Computed values

With r2SCAN, we obtain for Ti2AlN in P63/mmc a heat of formation of -1.29 eV atom⁻¹.

Calculations on orthorhombic Mg(OH)F in Pnma, no. 62 with r2SCAN yield a volume of 9.0 Å³ per atom. In experiments on it, the volume is 9.10 Å³/atom (diffraction).

With r2SCAN+rVV10, we obtain for a (0001)-oriented rhombohedral Bi3Sb surface in R3m, no. 160 a surface energy of 0.32 J/m2.

Calculations on orthorhombic BaTa2O6 in Cmcm, no. 63 (temperature: 300, mass of: Ta, mass: 92.9) with Boltzmann equation in r2SCAN, with Ta's mass set to 92.9 yield a Tr(κph)/3 at T = 300 K from the phonon Boltzmann equation at the r2SCAN level, with one atomic species assigned a different mass of 2.75 W/m-K, a lattice thermal conductivity along the most conductive direction at 300 K (BTE, r2SCAN, atomic mass of one element changed) of 4.83 W/m-K, a minimum over directions of the lattice thermal conductivity κl at 300 K from r2SCAN Boltzmann transport with mass substitution on one element of 1.70 W/m-K, a κ_lat anisotropy ratio (max/min) at 300 K from the r2SCAN phonon BTE with mass substitution on a single element of 2.85, a mean phonon thermal conductivity of the isotopically pure crystal at 300 K from the Boltzmann transport equation in r2SCAN, with the mass of one element altered of 2.76 W/m-K and a mean phonon Γ/ω at 300 K (r2SCAN BTE, atomic mass of one species altered) of 3.63 %.

Calculations on orthorhombic MoCoB2 in Pnma, no. 62 with PBEsol yield a theoretical density of 8.20 g/cm^3, an energy relative to competing phases of 55 meV per atom and a D(EF) of 0.66 per eV per atom.

With r2SCAN, we obtain for cubic Pd6Cd2H in Fm-3m, no. 225 a theoretical density of 11.10 g/cm^3, an energy relative to competing phases of 15 meV per atom, a cohesive energy of 3.52 eV atom⁻¹ and a D(EF) of 0.70 per eV per atom.

Calculations on orthorhombic V2F7 in Imma, no. 74 (start: r²SCAN) with spin-polarised G0W0@r2SCAN yield an E(lowest empty d) − E_CBM (G0W0, r2SCAN starting point) of 0.00 eV.

With r2SCAN, intrinsic part, bands filled at 300 K, we obtain for monoclinic Li5Mg2Ag5 in C2/m, no. 12 (remark: two meshes differ by 54) a collinear spin Hall conductivity from r2SCAN with spins parallel to the spin current of 102 ħ/e S/cm.

With derived from AMSET without the carriers' screening of phonons (r2SCAN's bands fitted to HSE06's, with spin-orbit coupling), and from the phonons' Boltzmann equation (r2SCAN), we obtain for ZnTeO4 in P2/c a maximum n-type thermoelectric figure of merit at 900 K (κL scaled from 300 K) of 0.102.

Calculations on cation-ordered orthorhombic ZnTiN2 with HSE06 yield a calculated VBM–CBM gap of 3.54 eV.

Calculations on the (12-30) surface of Tb2OSeF2 in P63/m with r2SCAN (remark: may be polar) yield a surface energy of 1.00 J/m2.

With r2SCAN, we obtain for cubic Mg3TaIr4 in Im-3m, no. 229 a theoretical density of 14.20 g/cm^3, an energy relative to competing phases of 45 meV per atom, a cohesive energy of 5.77 eV atom⁻¹ and a D(EF) of 0.25 per eV per atom.

With r2SCAN, we obtain for SrGeSe2 in Pmc21 a BTE-calculated LTC along the a axis at 300 K using r2SCAN of 2.52 W/m-K, a lattice thermal conductivity along the b axis at 300 K (BTE, r2SCAN) of 1.85 W/m-K, a c-axis lattice thermal conductivity at 300 K from the Boltzmann transport equation with r2SCAN of 1.27 W/m-K, a phonon mean free path at 50% cumulative lattice thermal conductivity at 300 K (BTE, r2SCAN) of 11.0 nm, a r2SCAN-BTE orientationally averaged lattice thermal conductivity at 300 K in the isotopically pure limit of 1.91 W/m-K and a fractional four-phonon contribution to the inverse lifetime of heat-carrying phonons at 300 K from Boltzmann transport theory at the r2SCAN level of 8.0 %.

With HSE06, we obtain for Sn(SCN)2 in P-1 an n-type Fermi surface complexity factor Nv*K* from HSE06 of 1.4, a HSE06 conduction-band effective mass in the light-mass direction of 0.75 m₀, a largest principal electron effective mass (HSE06) of 5.28 m₀, a smallest HSE06-calculated vertical energy difference between the electron band and the next band near the CB edge of 0.52 eV, an assured Nv*K* for electrons (HSE06) of 1.4 and an assured conduction-band density of states effective mass at the HSE06 level of 1.79 m₀.

Calculations on MgZn3O4 in Pmn21 with Meep, on r2SCAN with the gap of HSE06 yield a wire-grid polarizer extinction ratio at 248 nm of 4.6 dB and an optical transmission through the wire-grid polarizer (WGP) at 248 nm of 77 %.

Calculations on cubic CdZn3O4 in P-43m, no. 215 with r2SCAN+rVV10 yield a K0 of 141 GPa.